r²SCAN+D3(BJ) gives InGaAlTe$_{3}$ (Cm) (ε$_{biax}$ = +0.8% in the (001) plane) a computed band-gap energy of 1.44 eV. GGA-PBEsol predicts that Y$_{2}$Ag$_{2}$MgGa$_{2}$ (P$\bar{1}$) (ordered, space group P$\bar{1}$) has a computed band-gap energy of 0.00 eV. evGW0@r²SCAN predicts that C$_{18}$H$_{10}$Cl$_{2}$O$_{2}$S$_{2}$ (P$\bar{1}$) (pressure: 4.5 GPa) has a computed band-gap energy of 2.66 eV. In experiments on C18H10Cl2O2S2 (P-1) at ambient pressure, the optical gap is 2.08 eV (295 K, optical spectroscopy). LDA gives UMn$_{2}$Ge$_{2}$ (I4/mmm) a computed band-gap energy of 0.00 eV. When it is measured, the band gap is 0 eV (ThCr2Si2 type, a metal, no gap). HSE06 predicts that Hf$_{3}$Zr$_{3}$VBi$_{2}$ (P$\bar{6}$2m) has a computed band-gap energy of 0.00 eV. HSE06 gives Li2O (P42/mnm) a computed band-gap energy of 5.19 eV. When Li2O (Fm-3m) is measured, the band gap is 8.0 eV. r²SCAN predicts that chalcopyrite CuAlS$_{2}$ (ε$_{biax}$ = -2% in the (110) plane) has a computed band-gap energy of 2.12 eV. Experiment gives unstrained CuAlS2 (chalcopyrite, I-42d) a band gap of 3.5 eV. HSE06 predicts that AuSn2Te3 (Immm) has a computed band-gap energy of 0.00 eV. PBEsol+DMFT gives quaternary Heusler MnRhCoSn a computed band-gap energy of 0.00 eV. HSE06 gives SrPbCuO2F2 (Cmcm) a computed band-gap energy of 0.00 eV. mTASK predicts that Cu$_{2}$CdCl$_{4}$ (I$\bar{4}$2m) (keeping the Cu$_{2}$ZnCl$_{4}$ lattice) has a computed band-gap energy of 2.22 eV. HSE06 predicts that Hf$_{5}$RhRu$_{4}$ (P4/mmm) has a computed band-gap energy of 0.00 eV.